When Zn4Si3GeN8 (P1) is calculated with PBE, the polycrystalline transverse sound velocity is 4.172 km s⁻¹ and the θD^el is 614.7 K.

When a neutral H interstitial defect (Hᵢ) in KTiO₃ (potassium titanium oxide) (Pmm2, #25) (cell size N_atoms = 30) is calculated with PBEsol, the near-Fermi-level density of states (DOS, window half-width ≈ 0.4 eV) is 0.405 states/eV per atom.

When Sr₂ZrSnO₆ (strontium zirconium tin oxide) (I4/m, #87) is calculated with HSE06, the calculated width of the largest electronic gap close to EF is 5.624 eV and the calculated energy separation between the highest filled and lowest empty states is 5.624 eV.

We ran PBE on a neutral Li interstitial defect (Liᵢ) in ZrHfGe₂O₈ (I-4, #82) (24-atom host supercell, chemical potentials taken from the elemental phases) (remark: doubtful: it includes the strain energy of another functional's geometry) and found that its formation energy E_f is 1.7 eV.

We ran PET-OMat-S (machine-learned potential) on a neutral Ni-site vacancy (V_Ni) (next to 4 Fe and 8 Ni) in FeNi₆Sb (iron nickel antimonide) (P4/mmm, #123) (32-atom host supercell, chemical potentials taken from the elemental phases) and found that its formation energy E_f is 1.8 eV.

When a neutral Te-site vacancy (V_Te) (site 6 of 9) in BiSb₅Te₉ (P1, #1) (cell size N_atoms = 30) is calculated with r2SCAN+D3(BJ), the average outward movement of the atoms coordinating the defect site is -0.152 Å and the maximum displacement of a host atom from its unrelaxed position is 0.857 Å.

When a neutral Ba-site vacancy (V_Ba) in barium iron niobate (Ba₂FeNbO₆) (P4/mmm, #123) (cell size N_atoms = 30) is calculated with r²SCAN (remark: not the ground state), the near-Fermi-level density of states (DOS, window half-width ≈ 0.4 eV) is 0.067 states/eV per atom, the DOS spin polarization near EF is 80.66 %, the total magnetic moment per cell is 13 Bohr magnetons and the largest local magnetic moment (spin contribution) is 3.451 Bohr magnetons.

We ran r²SCAN on a (0001)-oriented surface of intermetallic WSn₂ (P6₂22, #180) (film thickness 10.0 Å) and found that its WF is 4.2 eV.

We ran r²SCAN on a neutral Si-site vacancy (V_Si) (site 2 of 3) in Si₅C (I-4m2, #119) (cell size N_atoms = 54) and found that its average outward movement of the atoms coordinating the defect site is -0.311 Å and its maximum displacement of a host atom from its unrelaxed position is 0.468 Å.

When intermetallic MgY₂ (R32, #155) is calculated with rev-vdW-DF2, the near-Fermi-level density of states (DOS, window half-width ≈ 0.4 eV) is 1.250 states/eV per atom.

When intermetallic Ca₂ZnSn (Amm2, #38) is calculated with LDA (remark: doubtful: it relaxed to a cell whose proportions differ from the given one's by over 8%), the atomic volume is 26 Å³ per atom.

When a (010)-oriented surface of HfSnO₄ (hafnium tin oxide) (Cmmm, #65) (film thickness 6.8 Å) is calculated with PBEsol, the mean distance to the closest neighbouring atom is 1.997 Å, the slab thickness between the outermost nuclei is 6.425 Å and the minimum interatomic distance is 1.941 Å.

When BiSb3Se2Te4 (Pm) is calculated with PET-OMat-S+D3(BJ) (machine-learned potential), the VRH shear modulus G is 17.80 GPa, the VRH Young's modulus is 43.00 GPa and the VRH Poisson's ratio is 0.208.

When intermetallic MnFe₂Co (Cmmm, #65) is calculated with MEAM (force field), the lowest optical phonon frequency at Γ (imaginary shown as negative) is 70.57 1/cm.

We ran LDA on a neutral N-site vacancy (V_N) in Ga₂NAs (P3m1, #156) (36-atom host supercell, chemical potentials taken from the elemental phases) (remark: doubtful: it includes the strain energy of another functional's geometry) and found that its formation energy E_f is 0.7 eV.

When B2 rhodium aluminide (Pm-3m, #221) is calculated with PET-OMAD-S (machine-learned potential), the E_form is -1.1 eV/atom. Measurements on RhAl (Pm-3m) find a formation enthalpy of -212.7 kJ/mol (powder, direct synthesis calorimetry).